Computed values

| crystal | space group | system | observed | functional | remark | result |
|---|---|---|---|---|---|---|
| trigonal ordered Hg0.5Zn0.5Se | P3m1 | - | - | Stillinger-Weber (force field) | - | atomic volume 25 A^3/atom |
| ScInYN3 | P-3m1 | - | - | PET-OMAD-S (machine-learned potential) | - | atomic volume 13 A^3/atom |
| monoclinic KTlH4N2 | Pm | - | - | DFT-PBEsol | - | CBM effective mass 0.48 mₑ |
| cubic Ba2YBiO6 | Fm-3m | fixed Ba2YNbO6 cell | - | HSE06@PBE | - | calculated VBM–CBM gap 4.5 eV |
| trigonal ZrHfMo4N6 | P-3m1 | uniaxial strain ∥ [0001]: -1% | - | PET-MAD-S 1.6 (machine-learned potential) | - | atomic volume 11 A^3/atom |
| monoclinic ordered Hf0.75Zr0.25Se2 | P2/m | biaxial ε_∥ = +0.75%, (100) plane | - | PBE+D3(BJ) | - | calculated minimum direct band gap 0.392 eV |
| L12 Fe3Pd | Pm-3m | spin polarisation off | Fe3Pd (Pm-3m): volume = 13.91 Å³/atom (diffraction) | DFT-PBEsol | - | atomic volume 11 A^3/atom |
| monoclinic Nb4VN5 | C2/m | - | - | hybrid DFT (HSE06) | not the ground state | calculated VBM–CBM gap 0.0 eV |
| monoclinic KFeTe2 | C2/c | biaxial ε_∥ = +3%, (010) plane | - | hybrid DFT (HSE06) | doubtful: it includes the strain energy of another functional's geometry | total energy per atom referenced to zero strain -6.643 meV/atom |
| AlSbP2Br2 | P2/m | at 1 GPa | - | PBE+D3(BJ) | - | D(E) averaged from about 0.2 eV below to about 0.2 eV above E_F 0.227 states/eV per atom |
| monoclinic Ba2NiAs2O8 | C2/m | - | - | PBE+U | - | a-axis lattice constant 12.53 Å; b-axis lattice constant 5.425 Å; length of lattice vector c 7.167 Å; angle between the a and c axes of the conventional cell 107.1 degrees |
| cubic Sr2ZnMoO6 | Fm-3m | biaxial ε_∥ = +1.5%, (110) plane | unstrained Sr2ZnMoO6 (I4/m): volume = 12.46 Å³/atom (diffraction) | MACE-MPA-0 (machine-learned potential) | - | atomic volume 13 A^3/atom |
| Hf2ZrTi2N5 | R-3m | +0.75% uniaxial strain along [0001] | - | DFT-PBE | - | a-axis lattice constant 3.146 Å; length of lattice vector c 38.54 Å; D_calc 9.261 g cm⁻³; mean nearest-neighbour (NN) spacing 2.206 Å; smallest first-neighbour distance of nitrogen 2.170 Å; maximum distance from N to its first-shell neighbors 2.270 Å |
| tetragonal Ag6InSn | P4/mmm | biaxial ε_∥ = -3%, (001) plane | - | DFT-PBEsol | - | D(E) averaged from about 0.2 eV below to about 0.2 eV above E_F 0.288 states/eV per atom; half-trace of the in-plane stress tensor (compression negative) -3.498 GPa |
| Ge3Si3N8 | R3 | -2.4% biaxial strain in the (10-10) plane, other dimensions held | - | PET-OMat-S (machine-learned potential) | - | total energy per atom referenced to zero strain 21.27 meV/atom; half-trace of the in-plane stress tensor (compression negative) -13.93 GPa |
| orthorhombic Mg4V2O7 | Cmce | - | - | PBE+U | - | a-axis lattice constant 11.70 Å; b-axis lattice constant 5.744 Å; length of lattice vector c 8.285 Å |